Within GGA-PBEsol, Cs2AgBiBr6 double perovskite (+1.2% (001) biaxial strain) (remark: without LO-TO splitting) is found to have a highest phonon wavenumber at q = 0 (without LO–TO splitting) of 172 cm-1. Experimentally, Cs2AgBiBr6 (Fm-3m) has a highest zone-centre phonon of 177 cm⁻¹ (by Raman spectroscopy, on a single crystal).